Calculated properties

Sc3In5 (Cmmm, orthorhombic)
functional: BEEF-vdW
average volume per atom: 23 Å³ per atom

BaSiBi2 (Cmcm, orthorhombic)
functional: GGA-PBEsol
average volume per atom: 30 Å³ per atom

Na4BaAs2 (R-3m, rhombohedral)
functional: r²SCAN
formation energy per atom: -0.8 eV/atom

Sn3Cd3SSe5 (P3m1, trigonal)
functional: GGA-PBEsol
calculated smallest valence-to-conduction band gap at the same k-point: 1.022 eV

RbTaBr6 (R-3m, rhombohedral)
functional: GGA-PBEsol
incompressibility: 9 GPa

NbWS2Se2 (Pm, monoclinic)
functional: r2SCAN+D3(BJ)
formation energy per atom: -0.9 eV/atom

Mo8Co (I4/mmm, tetragonal)
functional: optB88-vdW
net magnetic moment μ: 0.2 Bohr magnetons per atom

Sr2CdSeO6 (Fm-3m)
functional: r²SCAN
formation energy per atom: -1.9 eV/atom

Mo3Pt5 (Cmmm, orthorhombic)
functional: r²SCAN
average volume per atom: 15 Å³ per atom

CSe (Pnma, orthorhombic), external pressure of 1 GPa
functional: HSE06+D3
effective mass of electrons: 0.98 m0

Al2B4SbPAs4 (Cm)
functional: r2SCAN+rVV10
formation energy per atom: 0.0 eV/atom

Hf3ZrIn2C2 (P-3m1), P-3m1 order with 17% unlike pairs
functional: BEEF-vdW
electronic density of states near the Fermi level (within about 0.4 eV): 0.306 states/eV per atom

CO2 (Pbcn, orthorhombic), external pressure of 3 GPa
functional: HSE06+D3
longest O bond length in the first coordination shell: 1.160 Å

gahnite (ZnAl2O4), under biaxial strain of +3.6% in the (111) plane, other dimensions fixed
functional: HSE
effective mass of electrons: 0.34 m0

AlW4Mo5 (P4/mmm)
functional: r²SCAN
D_calc: 13.12 g/cm^3
mean nearest-neighbour distance: 2.710 Å
lattice parameter a: 3.172 Å
unit-cell edge length c: 15.62 Å
average W-site bond length (first coordination sphere): 2.845 Å

Ag2Zn3Ga3 (R32)
functional: DFT-LDA
formation energy per atom: 0.0 eV/atom

InAlB2As4 (I-42m, tetragonal)
functional: LAK
remark: doubtful
effective mass of electrons: 0.23 m0

CoNiCu3 (Fmm2, orthorhombic), Fmm2 ordering
functional: GGA-PBEsol
average volume per atom: 11 Å³ per atom

Ag3CoCu6Al2 (Cm, monoclinic)
functional: HSE03
electronic density of states near the Fermi level (within about 0.4 eV): 0.255 states/eV per atom
spin polarization near the Fermi level: -3.18 %
largest atomic spin magnetic moment: 2.038 μB

YAgCd (C2/m, monoclinic), in the YAgAl lattice
functional: HSE
calculated VBM–CBM gap: 0.0 eV

y-Y2Si2O7
functional: r²SCAN
average volume per atom: 13 Å³ per atom
experimental value: volume 12.79 Å³/atom (diffraction)

ZrNbPt12Sb2 (I4/mmm)
functional: HSE
calculated VBM–CBM gap: 0.0 eV

SnGeSeTe (P21/m, monoclinic)
functional: DFT-LDA
remark: doubtful
effective mass of electrons: 0.17 m0

chalcopyrite AgAlTe2, -3% biaxial strain parallel to (100)
functional: r²SCAN
effective mass of electrons: 0.14 m0

SrNiF6 (R-3, rhombohedral)
functional: LDA+U
elastic constant C11: 99.72 GPa
elastic constant C12: 65.09 GPa
elastic constant C13: 43.14 GPa
elastic constant C33: 97.54 GPa
elastic constant C44: 21.30 GPa

Fe4MnGa5 (P4/mmm, tetragonal)
functional: MACE-MPA-0 (machine-learned potential)
remark: without LO-TO splitting
ω_max(Γ): 222 1/cm

BaSrZr2O6 (Imm2), +1% uniaxial strain along [100]
functional: GGA-PBEsol
average volume per atom: 14 Å³ per atom

AgInSeTe (R3m, rhombohedral)
functional: r²SCAN
formation energy per atom: -0.4 eV/atom

Hg4S2SeTe (I-42m)
functional: DFT-LDA
formation energy per atom: -0.3 eV/atom

FrMnSb (P4/nmm, tetragonal)
functional: GGA-PBEsol
remark: doubtful
effective mass of electrons: 0.31 m0

Fe3Co6Ni2Pd4 (P1, triclinic)
functional: r²SCAN
net magnetic moment μ: 1.5 Bohr magnetons per atom

CuTl5 (P4/mmm, tetragonal)
functional: BEEF-vdW
electronic density of states near the Fermi level (within about 0.2 eV): 0.617 states/eV per atom